Task: estimate the PBEsol result for Re2WMoO12 (P4mm) (+0.8% biaxial strain in the (001) plane).
Answer: atomic volume 13.5 A^3/atom

Task: estimate the rev-vdW-DF2 result for CuSe2O5 (C2/c) (+1.5% biaxial strain in the (010) plane) (remark: not the ground state).
Answer: atomic volume 14.1 A^3/atom
Measurements on unstrained CuSe2O5 (C2/c) find a volume of 13.97 Å³/atom (292 K, diffraction).

Task: estimate the PBE result for Ga4PAsSb2 (P1, no. 1) (Cm order with 46% unlike pairs).
Answer: atomic volume 26.1 A^3/atom

Task: estimate the PET-OMat-S (machine-learned potential) result for LaSi2NbO8 (I-4m2).
Answer: atomic volume 12.2 A^3/atom

Task: estimate the PBEsol result for Ti2W2Cu (Cm, no. 8) (-1% uniaxial strain along [010]).
Answer: atomic volume 15.1 A^3/atom

Task: estimate the PBE result for Cu2GaAlO4 (P-3m1) (+2% biaxial strain in the (0001) plane).
Answer: atomic volume 11.2 A^3/atom

Task: estimate the PBEsol result for KLaHfTiO6 (F-43m, no. 216) (at 12 GPa).
Answer: atomic volume 11.9 A^3/atom

Task: estimate the PET-OMat-S (machine-learned potential) result for W2GeSi3 (Imma) (at 1.5 GPa).
Answer: atomic volume 14.0 A^3/atom

Task: estimate the r²SCAN result for Sr2MgGe2O7 melilite (+1% uniaxial strain along [001]).
Answer: atomic volume 14.9 A^3/atom

Q: What does PET-OMat-S (machine-learned potential) give for cubic hafnium pyrovanadate (Pa-3, no. 205)?
A: The atomic volume is 18.1 A^3/atom.
In the lab, it shows a volume of 16.77 Å³/atom (diffraction).

Q: What does rVV10 give for Nb2Si4C5 (R-3m, no. 166)?
A: The atomic volume is 11.6 A^3/atom.

Q: What does PW91 give for SnGeSi6 (R3m, no. 160)?
A: The atomic volume is 22.6 A^3/atom.

Q: What does PBE give for WMoN2 (P3m1, no. 156) (-0.5% uniaxial strain along [11-20])?
A: The atomic volume is 11.9 A^3/atom.

Q: What does PBE give for GaAl2N3 (Cm, no. 8) (Cm order with 50% unlike pairs)?
A: The atomic volume is 11.0 A^3/atom.

Q: What does MACE-MPA-0 (machine-learned potential) give for europium titanate (EuTiO3) (I4/mcm, no. 140)?
A: The atomic volume is 12.2 A^3/atom.
Experiment gives EuTiO3 (Pm-3m) a volume of 11.91 Å³/atom (diffraction).

Q: What does PBE give for ZnSnO3 (R3c) (+3% biaxial strain in the (0001) plane)?
A: The atomic volume is 12.1 A^3/atom.

Q: What does PET-OMAD-S+D3(BJ) (machine-learned potential) give for GaAlN2 (P3m1, no. 156) (+1% biaxial strain in the (0001) plane)?
A: The atomic volume is 10.9 A^3/atom.

Task: estimate the PET-OMat-S (machine-learned potential) result for NbCrN (P4/nmm) (-1.2% biaxial strain in the (001) plane).
Answer: atomic volume 11.2 A^3/atom
Experiment gives unstrained NbCrN (P4/nmm) a volume of 11.36 Å³/atom (diffraction).

Task: estimate the PBE result for PtPdAuIn (Pmm2, no. 25) (+0.5% biaxial strain in the (001) plane).
Answer: atomic volume 17.3 A^3/atom

Q: What does SevenNet-0 (machine-learned potential) give for HfTa2Nb4N7 (C2/m)?
A: The atomic volume is 11.1 A^3/atom.

Task: estimate the PET-OMAD-S (machine-learned potential) result for Sr2ZnMoO6 (I4/m, no. 87).
Answer: atomic volume 12.3 A^3/atom
In experiments on it, the volume is 12.46 Å³/atom (diffraction).

Task: estimate the PBEsol result for NaLaSn2O6 (I-42m) (-1% biaxial strain in the (110) plane).
Answer: atomic volume 12.7 A^3/atom

Task: estimate the PBE result for CoNi3Si4 (R3, no. 146) (+1% biaxial strain in the (0001) plane).
Answer: atomic volume 11.4 A^3/atom

Q: What does SevenNet-0 (machine-learned potential) give for SiGe (Imm2, no. 44) (+1% biaxial strain in the (001) plane)?
A: The atomic volume is 22.3 A^3/atom.